| Formula | Symmetry | Method | Remark | Formation energy [eV/atom] | experiment |
|---|---|---|---|---|---|
| SbGa2AlN4 | No. 115 | PBE | - | -0.20 | - |
| magnesium metagermanate ilmenite | - | LDA | - | -2.51 | MgGeO3 (phase not stated): formation enthalpy -1208.3 kJ/mol (298 K) |
| anti-NiAs-type niobium mononitride | - | PBE | - | -1.15 | NbN (hexagonal): formation enthalpy -55.9 kcal/mol (298 K) |
| InAl2N2As | I-4m2 | PET-OMat-S (machine-learned potential) | - | -0.40 | - |
| In2BAs2Sb | No. 119 | r2SCAN | - | 0.14 | - |
| BaSrPd4As4 | Cmmm | PET-OMat-S (machine-learned potential) | - | -0.75 | - |
| AuPd2Sn | No. 187 | PBEsol | doubtful: it relaxed to a cell whose proportions differ from the given one's by over 8% | -0.21 | - |
| AuCu2In | No. 164 | PBEsol | - | 0.13 | - |
| OsSi | Pm-3m | PBE | - | -0.33 | OsSi (P213): formation enthalpy -65.2 kJ/mol (298 K) |
| β-cristobalite silicon dioxide | No. 122 | revPBE+D3(BJ) | - | -2.68 | SiO2 (α): formation enthalpy -910.86 kJ/mol (298 K) |
| TiAlN2 | P-4m2 | optB88-vdW | doubtful: it includes the strain energy of another functional's geometry | -1.42 | - |
| TiTaC2 | No. 123 | PET-OMat-S (machine-learned potential) | - | -0.82 | - |
| Ta2MoB6 | No. 166 | PBEsol | - | -0.58 | - |
| Na5LiS3 | Imm2 | PET-OMat-S (machine-learned potential) | - | -1.10 | - |
| B2 TiRu | Pm-3m | PET-OMat-S (machine-learned potential) | - | -0.75 | formation enthalpy -154 kJ/mol (calorimetry) |
| TiVC2 | R-3m | LDA | doubtful: it includes the strain energy of another functional's geometry | -0.72 | - |